Computed values

Crystal, Space group, System, Functional, Remark, Result, measured
Sc2In3GaN6, "Cm, #8", ε_biax = +1.2% in the (001) plane, PBEsol, -, E_strain 3.317 meV atom⁻¹; avg. in-plane stress (+ = tension) 3.866 GPa, -
CrVTe4, "P-6m2, #187", -, LDA, doubtful: it includes the strain energy of another functional's geometry, formation enthalpy -0.19 eV/atom, -
Ta2NbAl9, Fmmm, -, PBE, -, lattice parameter a 5.456 angstrom; length of lattice vector b 8.593 angstrom; c lattice constant 16.37 angstrom; density 6.038 g/cm^3; mean nearest-neighbour (NN) spacing 2.725 angstrom; shortest Ta–neighbor distance in the first coordination shell 2.725 angstrom, -
TiSb, Fm-3m, -, SCAN, -, DOS near EF (about ±0.2 eV) 1.023 states/eV per atom; Fermi-surface average of vF 3.680 10⁵ m/s, -
Sr2HfTiO6, P4/mcc, -, PBEsol, -, highest Gamma-point phonon wavenumber of the calculated cell 860.4 cm-1; relative energy E_rel (reference: I4/m ordering) 9.201 meV atom⁻¹, -
Cs2HgF4, "I4/mmm, #139", ε_biax = +1.5% in the (001) plane, PBE+D3(BJ), -, computed minimum vertical band gap 3.567 eV, -
Cd4ZnSeS4, "Cm, #8", +1.2% axial strain in the [010] direction, SevenNet-l3i5 (machine-learned potential), -, mean atomic volume 25.6 Å³ per atom, -
Na3AgMnO3, "Cc, #9", -, PBE+U, -, lattice parameter a 5.695 angstrom; length of lattice vector b 17.26 angstrom; c lattice constant 5.718 angstrom; β (conventional cell) 105.5 deg, -
zinc-blende indium nitride, -, -, WC, without LO-TO splitting, maximum zone-center phonon frequency (no LO-TO splitting) 445 cm-1, "InN (F-43m): highest zone-centre phonon 457 cm⁻¹ (film, Raman scattering)"
ZrVS3Se, "P3m1, #156", -, PBE+D3(BJ), -, computed bandgap 0.00 eV, -
ZnCuO2, P4mm, -, rev-vdW-DF2, -, mean atomic volume 12.1 Å³ per atom, -
Cd4SSe2Te, P3m1, +1% biaxial strain in the (0001) plane, PBEsol, doubtful: the gap is so narrow that the bands may be crossed or inverted, computed minimum vertical band gap 0.051 eV, -
PtTe, "R-3m, #166", "uniaxial ε_[1-100] = +3%, ε⊥ = 0", LDA, -, DOS near EF (about ±0.2 eV) 0.496 states/eV per atom; Fermi-surface average of vF 7.544 10⁵ m/s; E_strain 9.233 meV atom⁻¹; tension-positive uniaxial stress 4.235 GPa, -
GaSc3N4, "P-43m, #215", -, PBEsol, -, frequency of the lowest Γ-point optical mode (negative values denote imaginary frequencies) 201.6 cm-1, -
LaLuAl2O6, "Pmma, #51", -, PBE+D3(BJ), -, effective mass of electrons 0.70 m0, -
ZrTa2N3, "C2/m, #12", +1.5% axial strain in the [001] direction, PET-OMat-S (machine-learned potential), -, E_strain 1.272 meV atom⁻¹; tension-positive uniaxial stress 2.430 GPa, -
Ir3VO6, "R3, #146", -, CHGNet 0.3.0 (machine-learned potential), -, frequency of the lowest Γ-point optical mode (negative values denote imaginary frequencies) 108.6 cm-1, -
InGa3Al2N6, P3m1, -, PET-OMAD-S (machine-learned potential), -, bulk elastic modulus 174 GPa, -
MgZnSi2N4, P21, "-4.5% uniaxial strain along [001], other dimensions held", PBE, -, computed minimum vertical band gap 4.038 eV, -
Cd2ZnN2, I4/mmm, -0.75% uniaxial strain along [110], PET-OMAD-S (machine-learned potential), -, mean atomic volume 14.4 Å³ per atom, -
fluorite-type nickel disilicide, -, ε_biax = -1.5% in the (001) plane, SCAN, -, DOS near EF (about ±0.2 eV) 0.279 states/eV per atom; Fermi-surface average of vF 6.808 10⁵ m/s, -
EuBi3, "P4/mmm, #123", ε_biax = -0.75% in the (001) plane, r2SCAN, -, magnetic moment 0.00 μB/atom, -
NbWMo2Ge8, "Pmmm, #47", -, PBEsol, -, mean atomic volume 15.1 Å³ per atom, -
TiCu, P3m1, -, PBE, -, density 6.280 g/cm^3; mean nearest-neighbour (NN) spacing 2.687 angstrom; lattice parameter a 2.776 angstrom; c lattice constant 13.24 angstrom; average of the 12 shortest interatomic distances from the Ti site 2.773 angstrom, TiCu (amorphous): density 6.25 g/cm³